According to DFT (r2SCAN), TaW (Cmmm) (-3% uniaxial strain along [010]) has a lowest zone-center optical phonon frequency (negative if imaginary) of 134.6 cm-1. According to DFT-PBEsol, KScHf2O6 (Amm2) (at 15 GPa) has an atomic volume of 12 Å³/atom. At the PBE+D3(BJ) level, TiSSe (P-6m2) shows a formation energy from the elements of -1.1 eV/atom. At the DFT (r2SCAN) level, brannerite-type ZnV2O6 (C2/m) (at 4 GPa) shows a maximum first-shell bond length around oxygen of 1.834 angstrom and a volume change of -3.904 %. According to DFT-PBE, VO<sub>2</sub> (I4<sub>1</sub>/a, no. 88) (on the lattice of NbO2) (remark: doubtful: the gap is so narrow that the bands may be crossed or inverted) has a theoretical band gap of 0.0 eV. When unstrained VO2 (P21/c) is measured, the band gap is 0.6 eV (298 K). At the GFN1-xTB (tight binding) level, Al5GaP6 (P31m) (+0.8% biaxial strain in the (0001) plane) shows a lowest zone-center optical phonon frequency (negative if imaginary) of 88.34 cm-1. According to DFT (LDA), orthorhombic GeS has an atomic volume of 19 Å³/atom. When it is measured, the volume is 20.54 Å³/atom (diffraction). At the SevenNet-0 (machine-learned potential) level, hcp Ir (P6<sub>3</sub>/mmc, no. 194) (-3% biaxial strain in the (0001) plane, other dimensions held) shows an energy relative to the unstrained structure of 63.02 meV/atom and a half-trace of the in-plane stress tensor (compression negative) of -25.58 GPa. At the DFT (r2SCAN) level, ordered Hf<sub>0.75</sub>Zr<sub>0.25</sub>S<sub>2</sub> (Amm2, no. 38) (remark: doubtful: it includes the strain energy of another functional's geometry) shows a formation energy from the elements of -1.5 eV/atom. At the SevenNet-0 (machine-learned potential) level, NbFe6Si6 (P6/mmm) shows an atomic volume of 12 Å³/atom. At the MS2 level, LiCuGa2S4 (Fmm2) (remark: doubtful: it includes the strain energy of another functional's geometry) shows an energy relative to the ordered I-4 structure of 13.65 meV/atom. At the WC level, Sc2CO (R-3m) shows a theoretical band gap of 0.0 eV.